Compound; Symmetry; Functional; Result; observed
Cr2GeC MAX phase; P63/mmc; BLYP; "unit-cell edge length a 3.013 Å; cell length c 12.088 Å"; a = 2.95 Å (powder, X-ray diffraction)
cubic Laves phase SmRh2; -; r2SCAN0; unit-cell edge length a 7.500 Å; a = 7.54 Å (MgCu2 type, Sm-rich)